First-principles data

DFT-PBE gives w-BN in P63mc (-1% uniaxial strain along [0001]) a mean electronic relative permittivity of 4.530. Experiment gives unstrained BN (F-43m) an electronic permittivity of 4.5. PBE+D3(BJ) predicts that rock-salt RbCl in Fm-3m has a mean electronic relative permittivity of 2.357, a long-wavelength refractive index (mean over directions) of 1.535 and a birefringence (extraordinary less ordinary index) of 0.000. As measured, it has an electronic permittivity of 2.19 and a refractive index of 1.46 (at 10600 nm). DFT-PBEsol predicts that rutile-type calcium dibromide in P42/mnm, No. 136 (uniaxially strained by -2% along [110]) has a mean electronic relative permittivity of 3.270 and a long-wavelength refractive index (mean over directions) of 1.808. DFT-PBE predicts that ScInN2 in P-3m1, No. 164 (remark: doubtful) has a mean electronic relative permittivity of 10.28 and a long-wavelength refractive index (mean over directions) of 3.206. DFT-PBE gives AlSb (aluminium antimonide) (uniaxially strained by -3% along [001]) a mean electronic relative permittivity of 11.71. In experiments on unstrained AlSb (cubic, F-43m), the electronic permittivity is 9.88. DFT-PBEsol predicts that SrCaPI in Pmm2, No. 25 (remark: doubtful) has a mean electronic relative permittivity of 4.838 and a long-wavelength refractive index (mean over directions) of 2.200. DFT-PBEsol gives HfSiO4 (hafnium(IV) silicate) in F-43m, No. 216 (+2% isotropic strain within the (001) plane) a mean electronic relative permittivity of 2.240. As measured, unstrained HfSiO4 (phase not stated) has an electronic permittivity of 3.8. DFT-PBE predicts that 4H-carborundum in P63mc, No. 186 (+2.25% isotropic strain within the (0001) plane) has a mean electronic relative permittivity of 7.140. Experimentally, unstrained SiC (4-layer polytype, P63mc) has an electronic permittivity of 6.78 (along c, fit to measured refractive indices). DFT-PBE predicts that γ-CuI in F-43m (at 4 GPa) has a mean electronic relative permittivity of 6.481. Experimentally, CuI (F-43m) at ambient pressure has an electronic permittivity of 4.84. DFT-PBE gives Yb2SO in P4/mmm a mean electronic relative permittivity of 4.842, a long-wavelength refractive index (mean over directions) of 2.200 and a birefringence (extraordinary less ordinary index) of -0.032. DFT-PBE gives marcasite FeS2 in Pnnm (+3% biaxial strain in the (001) plane, other dimensions held) (remark: doubtful) a mean electronic relative permittivity of 22.68 and a long-wavelength refractive index (mean over directions) of 4.762. In the lab, unstrained FeS2 (Pa-3) shows an electronic permittivity of 21.32 (infrared reflectivity oscillator fit) and a refractive index of 2.6 (at 550 nm). DFT-PBEsol predicts that InAlN2 in P3m1, No. 156 (uniaxially strained by -1.5% along [0001]) (remark: doubtful) has a mean electronic relative permittivity of 6.213. DFT (LDA) gives B2 potassium bromide (pressurized to 8 GPa) a mean electronic relative permittivity of 3.498, a long-wavelength refractive index (mean over directions) of 1.870 and a birefringence (extraordinary less ordinary index) of 0.000. In the lab, KBr (Fm-3m) at ambient pressure shows a refractive index of 1.54 (infrared window material). In the lab, KBr (NaCl structure, Fm-3m) at ambient pressure shows an electronic permittivity of 2.33 (square of refractive index). DFT (LDA) predicts that diamond cubic Si in Fd-3m has a mean electronic relative permittivity of 13.41, a long-wavelength refractive index (mean over directions) of 3.662 and a birefringence (extraordinary less ordinary index) of 0.000. Experimentally, Si (Fd-3m) has an electronic permittivity of 11.6 (diamond, 300 K) and a refractive index of 3.5 (at 1300 nm). DFT-PBEsol predicts that zinc-blende CdS in F-43m (at 1 GPa) (remark: doubtful) has a mean electronic relative permittivity of 6.502 and a long-wavelength refractive index (mean over directions) of 2.550. Measurements on CdS (hawleyite, F-43m) at ambient pressure find a refractive index of 2.5 (at 589 nm). Measurements on CdS (zincblende, F-43m) at ambient pressure find an electronic permittivity of 5.27. DFT-PBE predicts that HCdSeCl in P63mc, No. 186 has a mean electronic relative permittivity of 4.149 and a long-wavelength refractive index (mean over directions) of 2.037. DFT-PBEsol gives wurtzite gallium monophosphide in P63mc, No. 186 (remark: doubtful) a mean electronic relative permittivity of 10.39 and a long-wavelength refractive index (mean over directions) of 3.223. Measurements on GaP (F-43m) find an electronic permittivity of 9.036 (300 K) and a refractive index of 3.0137 (at 4000 nm, minimum deviation). DFT-PBE gives Na4MgTe2Cl2 in I4/mmm, No. 139 (uniaxial [110] strain of -2.25%, laterally clamped) (remark: doubtful) a mean electronic relative permittivity of 4.569. DFT (r2SCAN) gives CuAlTi2O6 in R3, No. 146 (biaxially strained by +2.4% in the (0001) plane, cell otherwise fixed) (remark: doubtful) a mean electronic relative permittivity of 7.718 and a long-wavelength refractive index (mean over directions) of 2.778. DFT-PBE predicts that CdGaS2Cl in P2/m, No. 10 (remark: doubtful) has a mean electronic relative permittivity of 6.233. DFT (LDA) predicts that GaAl3P2As2 in P3m1, No. 156 (remark: doubtful) has a mean electronic relative permittivity of 9.869 and a long-wavelength refractive index (mean over directions) of 3.142. DFT-PBEsol predicts that RbH (rubidium hydride) in Fm-3m, No. 225 (lattice fixed to that of KH) has a mean electronic relative permittivity of 3.193. DFT-PBEsol gives anatase hafnium dioxide a mean electronic relative permittivity of 4.059, a long-wavelength refractive index (mean over directions) of 2.015 and a birefringence (extraordinary less ordinary index) of -0.020. When HfO2 (phase not stated) is measured, the electronic permittivity is 4 (from refractive index squared) and the refractive index is 1.95 (infrared). PBE+D3(BJ) gives LiGaBr4 (lithium tetrabromogallate) in Cmmm, No. 65 (lattice fixed to that of LiAlBr4) (remark: doubtful) a mean electronic relative permittivity of 4.728 and a long-wavelength refractive index (mean over directions) of 2.175. DFT-PBE gives B1 lead monotelluride (-1% isotropic strain within the (110) plane) (remark: doubtful) a mean electronic relative permittivity of 27.53 and a long-wavelength refractive index (mean over directions) of 5.247. In experiments on unstrained PbTe (Fm-3m), the electronic permittivity is 33 (300 K) and the refractive index is 5.7 (infrared). DFT (r2SCAN) gives Li3SbO4 in I4/mmm a mean electronic relative permittivity of 3.760, a long-wavelength refractive index (mean over directions) of 1.939 and a birefringence (extraordinary less ordinary index) of -0.028. DFT-PBEsol predicts that GaAlPAs in Pmm2, No. 25 (uniaxially strained by -1.6% along [010]) (remark: doubtful) has a mean electronic relative permittivity of 10.37 and a long-wavelength refractive index (mean over directions) of 3.221. DFT-PBE gives ZrNF (zirconium nitride fluoride) in F-43m, No. 216 (uniaxially strained by +1% along [001]) a mean electronic relative permittivity of 6.755. DFT-PBEsol gives cubic SrHfO3 in Pm-3m a mean electronic relative permittivity of 4.432, a long-wavelength refractive index (mean over directions) of 2.105 and a birefringence (extraordinary less ordinary index) of 0.000. DFT-PBEsol gives Ba2ScNbO6 in Pmm2 (remark: doubtful) a mean electronic relative permittivity of 5.276 and a long-wavelength refractive index (mean over directions) of 2.297. r2SCAN+D3(BJ)-ATM predicts that MgIn2HfO6 in P-3m1 (+2.25% uniaxial strain along [11-20]) has a mean electronic relative permittivity of 4.346 and a long-wavelength refractive index (mean over directions) of 2.085. DFT-PBEsol predicts that zincblende gallium mononitride has a mean electronic relative permittivity of 6.026, a long-wavelength refractive index (mean over directions) of 2.455 and a birefringence (extraordinary less ordinary index) of 0.000. As measured, it has an electronic permittivity of 5.35 (zinc blende, single crystal, 300 K) and a refractive index of 2.3 (zinc blende, infrared).